DFT results

manganese telluride [Fm3̄m, cubic], +1% isotropic strain within the (111) plane / GGA-PBEsol (remark: not the ground state) / lattice parameter along the a axis 5.610 Å / density 6.869 g/cc / nearest-neighbor distance averaged over all atoms 2.805 Å / minimum first-shell coordination distance d_min of Te 2.805 Å / first-shell Te bond distance (max.) 2.805 Å / out-of-plane strain normal to (111) -0.950 %; vs expt.: unstrained MnTe (hexagonal, P63/mmc): density 6 g/cm³ (298 K)
O₆Sc₂SnZn [P6̄m2, hexagonal], at a pressure of 4 GPa / GGA-PBEsol / lattice parameter along the a axis 3.462 Å / c-axis lattice parameter 11.27 Å / density 5.251 g/cc / nearest-neighbor distance averaged over all atoms 1.995 Å / minimum first-shell coordination distance d_min of Sc 2.054 Å / first-shell Sc bond distance (max.) 2.054 Å
Ge2SiC [Pmm2] / GGA-PBE / lattice parameter along the a axis 3.230 Å / unit-cell parameter b 3.793 Å / c-axis lattice parameter 5.335 Å / density 4.710 g/cc / nearest-neighbor distance averaged over all atoms 2.083 Å
In2Ga2PSb3 [Amm2], +1.6% biaxial strain in the (001) plane / GGA-PBEsol / lattice parameter along the a axis 4.426 Å / unit-cell parameter b 8.805 Å / c-axis lattice parameter 12.15 Å / density 5.369 g/cc / nearest-neighbor distance averaged over all atoms 2.597 Å / minimum first-shell coordination distance d_min of In 2.650 Å
Sr2RuO2S2 [Imm2] / r²SCAN / lattice parameter along the a axis 3.849 Å / unit-cell parameter b 4.590 Å / c-axis lattice parameter 14.50 Å / density 4.829 g/cc / nearest-neighbor distance averaged over all atoms 2.310 Å / minimum first-shell coordination distance d_min of S 2.362 Å
SSeZr, free-standing 2D crystal / GGA-PBEsol / lattice parameter along the a axis 3.682 Å / unit-cell parameter b 6.375 Å / nearest-neighbor distance averaged over all atoms 2.589 Å / thickness t measured between outermost atomic centres 3.238 Å
Al₄GaIn₂P₇ [Imm2, orthorhombic] / GGA-PBE / lattice parameter along the a axis 3.977 Å / unit-cell parameter b 27.86 Å / c-axis lattice parameter 5.635 Å / density 3.320 g/cc / nearest-neighbor distance averaged over all atoms 2.407 Å
Cs₂LaTe₆YZn₂ [C2/m, monoclinic], uniaxial strain ∥ [001]: +2% / GGA-PBE / lattice parameter along the a axis 17.20 Å / unit-cell parameter b 4.511 Å / c-axis lattice parameter 12.23 Å / density 4.864 g/cc / nearest-neighbor distance averaged over all atoms 2.981 Å / minimum first-shell coordination distance d_min of Zn 2.673 Å
calcite-type manganese carbonate / r²SCAN / lattice parameter along the a axis 4.775 Å / c-axis lattice parameter 15.51 Å / density 3.739 g/cc / nearest-neighbor distance averaged over all atoms 1.470 Å / minimum first-shell coordination distance d_min of O 1.292 Å / first-shell O bond distance (max.) 1.292 Å; vs expt.: a = 4.773, c = 15.642 Å (295 K, diffraction), density 3.6 g/cm³ (rhodochrosite)
zinc metasilicate [Cm, monoclinic], -2% isotropic strain within the (001) plane / GGA-PBEsol / lattice parameter along the a axis 11.70 Å / unit-cell parameter b 2.756 Å / c-axis lattice parameter 6.347 Å / density 4.846 g/cc / nearest-neighbor distance averaged over all atoms 1.732 Å / minimum first-shell coordination distance d_min of Zn 1.811 Å; vs expt.: unstrained ZnSiO3 (ilmenite, R-3): density 5.253 g/cm³ (X-ray density, powder X-ray diffraction)
As₂CCa₃Ti [P6̄m2, hexagonal], at a pressure of 2 GPa / GGA-PBE (remark: not the ground state) / lattice parameter along the a axis 3.756 Å / c-axis lattice parameter 12.86 Å / density 3.487 g/cc / nearest-neighbor distance averaged over all atoms 2.600 Å / minimum first-shell coordination distance d_min of Ca 2.631 Å / first-shell Ca bond distance (max.) 2.934 Å
Ag₆AuPd [P4/mmm, tetragonal] / r²SCAN / lattice parameter along the a axis 4.081 Å / c-axis lattice parameter 8.156 Å / density 11.62 g/cc / nearest-neighbor distance averaged over all atoms 2.868 Å / minimum first-shell coordination distance d_min of Pd 2.862 Å / first-shell Pd bond distance (max.) 2.886 Å